Simulation summary

| compound | space group | case | method | result | observed |
|---|---|---|---|---|---|
| Ni4GeSi3 | Pm | - | PBE | a 5.255 Å; b 3.369 Å; c-axis lattice parameter 5.695 Å; density 6.450 g cm⁻³; average nearest-neighbor distance ⟨dNN⟩ 2.304 Å; conventional-cell β 90.06 deg | - |
| PbSiGe2 | P-4m2 | uniaxial strain ∥ [110]: -3% | PBEsol | a 4.111 Å; c-axis lattice parameter 24.27 Å; density 6.168 g cm⁻³; average nearest-neighbor distance ⟨dNN⟩ 2.513 Å; minimum distance from Ge to its nearest neighbors 2.437 Å; distance from Ge to its farthest first-shell neighbor 2.687 Å | - |
| normal spinel SnMg2O4 | - | at 5 GPa | PBEsol | a 8.493 Å; density 5.017 g cm⁻³; average nearest-neighbor distance ⟨dNN⟩ 1.988 Å; minimum distance from O to its nearest neighbors 1.962 Å; distance from O to its farthest first-shell neighbor 2.055 Å; volume strain εV -3.032 % | SnMg2O4 (spinel, Fd-3m) at ambient pressure: a = 8.601 Å, density 4.864 g/cm³ (X-ray density) |
| ScBiSeTe2 | - | isolated sheet, uniaxial strain εxx = +1.2%, x ∥ shortest lattice vector | PBEsol | a 4.131 Å; b 7.172 Å; average nearest-neighbor distance ⟨dNN⟩ 2.870 Å; vertical distance between the top and bottom atoms 7.011 Å; minimum distance from Te to its nearest neighbors 2.873 Å; distance from Te to its farthest first-shell neighbor 2.961 Å | - |
| 2H-WSe2 | - | uniaxial strain ∥ [1-100]: +1.6% | PBE+D3(BJ) | a 3.315 Å; c-axis lattice parameter 12.74 Å; density 9.452 g cm⁻³; average nearest-neighbor distance ⟨dNN⟩ 2.534 Å; minimum distance from W to its nearest neighbors 2.534 Å; distance from W to its farthest first-shell neighbor 2.546 Å | unstrained WSe2 (2H, P63/mmc): a = 3.282, c = 12.937 Å; unstrained WSe2 (hexagonal, P63/mmc): density 9.2 g/cm³ (298 K) |
| CsNbO3 | Pm-3m | - | r2SCAN | a 4.123 Å; density 6.488 g cm⁻³; average nearest-neighbor distance ⟨dNN⟩ 2.232 Å | - |
| AlB2-type TaB2 | P6/mmm | - | PBEsol | a 3.087 Å; c-axis lattice parameter 3.289 Å; density 12.39 g cm⁻³; average nearest-neighbor distance ⟨dNN⟩ 1.997 Å | a = 3.09, c = 3.28 Å (C32), density 12.6 g/cm³ (AlB2 type, X-ray) |
| half-Heusler SnPtMn | - | - | PBEsol | a 6.119 Å; density 10.69 g cm⁻³; average nearest-neighbor distance ⟨dNN⟩ 2.650 Å; minimum distance from Pt to its nearest neighbors 2.650 Å; distance from Pt to its farthest first-shell neighbor 2.650 Å | a = 6.25 Å (cubic half-Heusler, 300 K, powder XRD) |
| HfZr4CN4 | R3m | +1.5% biaxial strain in the (0001) plane | PBE | a 3.311 Å; c-axis lattice parameter 39.44 Å; density 8.137 g cm⁻³; average nearest-neighbor distance ⟨dNN⟩ 2.299 Å; minimum distance from Hf to its nearest neighbors 2.275 Å; distance from Hf to its farthest first-shell neighbor 2.278 Å | - |
| NbZr2HfO8 | I-4 | uniaxial strain ∥ [001]: -3% | PBE | a 5.118 Å; c-axis lattice parameter 10.17 Å; density 7.251 g cm⁻³; average nearest-neighbor distance ⟨dNN⟩ 2.044 Å; minimum distance from Nb to its nearest neighbors 1.987 Å; distance from Nb to its farthest first-shell neighbor 1.987 Å | - |
| NiCoSi2 | P2_1 | uniaxial strain ∥ [100]: -3% | PBEsol | a 4.281 Å; b 4.463 Å; c-axis lattice parameter 4.470 Å; density 6.760 g cm⁻³; average nearest-neighbor distance ⟨dNN⟩ 2.295 Å; minimum distance from Ni to its nearest neighbors 2.297 Å | - |
| In3Sc2YN6 | P3m1 | - | PBEsol | a 3.295 Å; c-axis lattice parameter 15.80 Å; density 6.786 g cm⁻³; average nearest-neighbor distance ⟨dNN⟩ 2.303 Å; minimum distance from Sc to its nearest neighbors 2.257 Å; distance from Sc to its farthest first-shell neighbor 2.290 Å | - |
| RuNi3Ge2Si2 | Pm | -3% biaxial strain in the (001) plane | PBEsol | a 5.322 Å; b 3.010 Å; c-axis lattice parameter 6.226 Å; density 7.969 g cm⁻³; average nearest-neighbor distance ⟨dNN⟩ 2.313 Å; minimum distance from Ge to its nearest neighbors 2.329 Å | - |
| AlSc2N3 | P-3m1 | uniaxial strain ∥ [0001]: +1.2% | PBE | a 3.100 Å; c-axis lattice parameter 7.644 Å; density 4.149 g cm⁻³; average nearest-neighbor distance ⟨dNN⟩ 2.180 Å; minimum distance from Al to its nearest neighbors 2.125 Å; distance from Al to its farthest first-shell neighbor 2.125 Å | - |
| In2Al2PAs3 | Cm | -2.4% uniaxial strain along [010] | PBEsol | a 13.71 Å; b 4.012 Å; c-axis lattice parameter 7.194 Å; density 4.588 g cm⁻³; average nearest-neighbor distance ⟨dNN⟩ 2.459 Å; minimum distance from P to its nearest neighbors 2.395 Å | - |
| Ni3PtSi4 | Pm | - | r2SCAN | a 5.235 Å; b 3.401 Å; c-axis lattice parameter 5.720 Å; density 7.884 g cm⁻³; average nearest-neighbor distance ⟨dNN⟩ 2.301 Å; conventional-cell β 90.21 deg | - |
| Na2PF | P3 | - | PBEsol | a 6.547 Å; c-axis lattice parameter 6.022 Å; density 2.138 g cm⁻³; average nearest-neighbor distance ⟨dNN⟩ 2.184 Å; minimum distance from P to its nearest neighbors 1.900 Å; distance from P to its farthest first-shell neighbor 2.078 Å | - |
| Cu3Au-type Ni3Mn | - | - | PBE | a 3.566 Å; density 8.460 g cm⁻³; average nearest-neighbor distance ⟨dNN⟩ 2.522 Å; minimum distance from Ni to its nearest neighbors 2.522 Å; distance from Ni to its farthest first-shell neighbor 2.522 Å | a = 3.59 Å (295 K) |
| Mo2S3Se | P2_1/m | - | r2SCAN+D3(BJ) | a 5.541 Å; b 3.201 Å; c-axis lattice parameter 12.55 Å; density 5.475 g cm⁻³; average nearest-neighbor distance ⟨dNN⟩ 2.419 Å; conventional-cell β 90.40 deg | - |
| SnGe2Te3 | I4/mmm | at 6 GPa | PBEsol | a 4.141 Å; c-axis lattice parameter 17.50 Å; density 7.159 g cm⁻³; average nearest-neighbor distance ⟨dNN⟩ 2.862 Å; minimum distance from Te to its nearest neighbors 2.830 Å; distance from Te to its farthest first-shell neighbor 2.995 Å | - |
| Bi2Al2Au | C2/c | - | PBEsol | a 11.71 Å; b 6.244 Å; c-axis lattice parameter 6.428 Å; density 9.488 g cm⁻³; average nearest-neighbor distance ⟨dNN⟩ 2.694 Å; conventional-cell β 95.05 deg | - |
| BaNa2NBr | P4/mmm | - | PBEsol | a 4.785 Å; c-axis lattice parameter 5.388 Å; density 3.732 g cm⁻³; average nearest-neighbor distance ⟨dNN⟩ 2.651 Å; minimum distance from Ba to its nearest neighbors 2.694 Å; distance from Ba to its farthest first-shell neighbor 2.694 Å | - |
| chalcopyrite GaCuSe2 | I-42d | - | PBE | a 5.672 Å; c-axis lattice parameter 11.26 Å; density 5.339 g cm⁻³; average nearest-neighbor distance ⟨dNN⟩ 2.440 Å; minimum distance from Se to its nearest neighbors 2.430 Å; distance from Se to its farthest first-shell neighbor 2.471 Å | a = 5.618, c = 11.01 Å (chalcopyrite, 298 K), density 5.56 g/cm³ (chalcopyrite) |
| LuV6Si6 | P6/mmm | - | PBE | a 5.141 Å; c-axis lattice parameter 8.244 Å | - |